Experiment gives GeF2 (P212121) a volume of 16.73 Å³/atom (diffraction). GeF2 (space group P4/nmm) was studied in r2SCAN, where its average volume per atom equals 12 Å3/atom.
Zn4MnSe4Te (space group I-4) was studied in PBEsol, where its theoretical band gap equals 0.9 eV.